Computed values

At the PET-OMAD-S (machine-learned potential) level, Ga₂Ru₂V₃ (R3̄m, rhombohedral) shows a volume of 13.3 Å³ per atom.

According to r²SCAN+D3(BJ), a neutral native Rh interstitial in Ge₂RhSiSr (I4mm, tetragonal) (pure-element reservoirs, 25-atom supercell) (remark: doubtful: it includes the strain energy of another functional's geometry) has a formation energy of 0.73 eV.

According to v2-sregTM, the (001) surface of V4Al5 (I4/mmm) (7.1 Å film) has a calculated band gap of 0.00 eV.

At the DFT-HSE06 level, Hf-site Mg in HfNi₂Si₂ (I4/mmm, tetragonal) (1/5 substitution) shows a density of states within about 0.4 eV of the Fermi level of 0.338 states/eV per atom.

According to PET-MAD-S 1.6 (machine-learned potential), CuHf₂Pd (P4/mmm, tetragonal) (remark: without LO-TO splitting) has a highest zone-center phonon of 157 cm⁻¹.

At the rVV10 level, a 2D sheet of ordered HfS₀.₅Se₁.₅ (Pmn2₁, orthorhombic) (1-layer) shows a cleavage energy of 0.35 J/m².

At the r²SCAN+SOC level, a neutral Pt antisite on the Rh site in Pt₃Rh₂ (I4/mmm, tetragonal) (in the rhodium-rich limit, using a cell of 45 atoms) shows a formation energy of 0.10 eV.

According to DFT-r2SCAN, FeOs2RuAl8 (Pm) has a density of 7.572 g/cm³, a mean distance to the nearest neighbour of 2.548 Å, a lattice constant a of 5.049 Å, a lattice constant b of 4.119 Å, a lattice constant c of 7.950 Å and a β of the conventional cell of 92.21 °.

At the DFT-HSE06 level, Si-site Ga (next to 2 Si) in Si₄Y₃ (Cmcm, orthorhombic) (1/16 substitution) (remark: doubtful: it includes the strain energy of another functional's geometry) shows a substitution energy of 0.45 eV.

According to PBEsol+D3, ordered Mg₀.₅Zn₀.₅O(100) (Pna2₁, orthorhombic) (14.1 Å thick film) has an electron affinity of 3.49 eV.

At the DD-RSH-CAM level, ordered Li₂ZnSi₀.₅Ge₀.₅S₄ (C2, monoclinic) shows a calculated band gap of 4.79 eV.

At the MACE-MPA-0 (machine-learned potential) level, Al₂CuNi₃(100) (Cmmm, orthorhombic) (6.9 Å thick film) shows a surface energy of 2.13 J/m².

According to HISS, AgAuSb₂Sn₂ (P4̄m2, tetragonal) has a volume of 26.2 Å³ per atom.

According to DFT-HSE06, Co₄IrRu(010) (Amm2, orthorhombic) (7.8 Å thick film) has a largest spin moment on one atom of 2.240 μB.

According to DFT-PBEsol, CoCr₂Te₄ (C2/m, monoclinic) has a density of states within about 0.2 eV of the Fermi level of 0.446 states/eV per atom, a spin polarisation near the Fermi level of 24.95 % and a largest spin moment on one atom of 3.010 μB.

According to DFT-PBEsol, Ag₄In₂Zn (C2/m, monoclinic) (remark: without LO-TO splitting) has a highest zone-center phonon of 204 cm⁻¹.

At the HISS level, B4PAsSb2 (R3m) shows a calculated band gap of 1.38 eV.

According to r²SCAN+D3(BJ), F-site O in F₄LiSc (I4₁/a, tetragonal) (1/16 substitution) has a net spin moment of the cell of 1 μB and a largest spin moment on one atom of 0.823 μB.

At the rVV10 level, a 2D sheet of ordered W₀.₅Mo₀.₅STe (P2/m, monoclinic) (2L) shows an ionization energy of 5.86 eV.

According to PET-OMat-S (machine-learned potential), ordered NbPdSi₀.₅Ge₀.₅ (Pmn2₁, orthorhombic) has a bulk modulus of 183 GPa.

At the r²SCAN+rVV10 level, O₆V₂W (P4₂/mnm, tetragonal) shows a density of states within about 0.4 eV of the Fermi level of 0.375 states/eV per atom, a spin polarisation near the Fermi level of 99.06 % and a largest spin moment on one atom of 1.550 μB. Experiment gives it an ordered moment of 0.9 μB (for V, neutron powder diffraction).

According to DFT-PBEsol, S₂SeTe₃Zn₆ (Cm, monoclinic) has a formation energy of -0.54 eV per atom.

At the PET-MAD-S 1.6+D3(BJ) (machine-learned potential) level, a neutral native S interstitial in HfSSe (P3m1, trigonal) (pure-element reservoirs, 45-atom supercell) shows a formation energy of 1.01 eV.

According to DFT-HSE06, AsSe₅Y₆(010) (C2/m, monoclinic) (6.0 Å thick film) has a work function of 2.51 eV.